{"formula": "WSeS", "sg": "P6_3mc", "xc": "HSE06+D3", "magnetic moment per atom [Bohr magnetons per atom]": 0.00}
{"formula": "ZnLaCsTe3", "sg": "Cmcm", "expt.": "band gap = 2.12 eV (orthorhombic, approximate)", "xc": "hybrid DFT (HSE06)", "calculated band gap [eV]": 2.32}
{"formula": "phenakite-type Be2GeO4", "case": "temperature: 300", "xc": "DFT (r2SCAN)", "κL along c at 300 K (r2SCAN-BTE) [W/(m·K)]": 42.64, "κ_lat/α_linear (r2SCAN, 300 K) [MW/m]": 10.98}
{"formula": "Zn17Na2", "sg": "R-3m", "xc": "DFT (PBEsol)", "G [GPa]": 30, "Young's modulus E [GPa]": 78}
{"formula": "(100)-oriented NiTbC2 surface", "sg": "Amm2", "case": "ISPIN = 1", "xc": "DFT (r2SCAN)", "E_vac − EF [eV]": 3.08}
{"formula": "DyGaAl", "sg": "P63/mmc", "xc": "DFT (r2SCAN)", "phonon contribution to the resistivity at T = 300 K along the best-conducting axis [micro-ohm cm]": 23.83, "resistivity anisotropy ρ_max/ρ_min": 1.14, "phonon-limited resistivity at 77 K from the Ziman formula (r2SCAN) [micro-ohm cm]": 4.83, "r2SCAN relative temperature coefficient of the electron-phonon resistivity, d(ln ρ)/dT, at 300 K [% per K]": 0.353, "r2SCAN Drude scattering time τ at 300 K [fs]": 8.2, "r2SCAN plasma frequency [eV]": 4.89}
{"formula": "BaB3N3F2", "sg": "P-3", "xc": "r²SCAN+rVV10", "formation energy from the elements [eV/atom]": -2.31}
{"formula": "Ti4SiC3", "sg": "P63/mmc", "xc": "DFT (r2SCAN)", "logarithmic moment ω_log of the Eliashberg spectral function at the r2SCAN level [meV]": 30.2, "clean-limit London penetration depth (r2SCAN) [nm]": 62, "intrinsic coherence length ξ0 from r²SCAN [nm]": 193, "r2SCAN superconducting gap anisotropy on the Fermi surface [%]": 84, "r2SCAN-calculated λ × mean-squared phonon energy [meV²]": 817}
{"formula": "InNb2TiSc2", "sg": "P4/mmm", "xc": "DFT (PBEsol)", "atomic volume [Å³/atom]": 19.9}
{"formula": "LiCuAsP3", "sg": "P-1", "case": "temperature: 600, bands: hse06, carriers: holes, doping: 19", "xc": "strained cells' stresses (r²SCAN+rVV10)", "longitudinal elastic modulus (AMSET input) [GPa]": 117}
{"formula": "SnScSe3", "sg": "R-3", "xc": "r²SCAN+rVV10", "atomic volume [Å³/atom]": 27.4}
{"formula": "AlIr3La2", "sg": "R-3m", "xc": "DFT (r2SCAN)", "atomic volume [Å³/atom]": 19.2}
{"formula": "RuSr4O6", "sg": "R-3c", "xc": "hybrid DFT (HSE06)", "remark": "with a line 83% as strong at 395 cm⁻¹", "wavenumber of the most intense infrared band calculated with HSE06 [1/cm]": 441}
{"formula": "MgGa(CN2)2(OH)", "sg": "P1", "xc": "r²SCANh", "formation energy from the elements [eV/atom]": -0.62}
{"formula": "V2HgO6", "sg": "Pbcn", "expt.": "V2HgO6 (Pbca): volume = 11.69 Å³/atom (293 K, diffraction)", "xc": "r²SCAN+U", "atomic volume [Å³/atom]": 11.4}
{"formula": "Mo5B6", "sg": "Cmmm", "xc": "DFT (r2SCAN)", "B0 [GPa]": 324}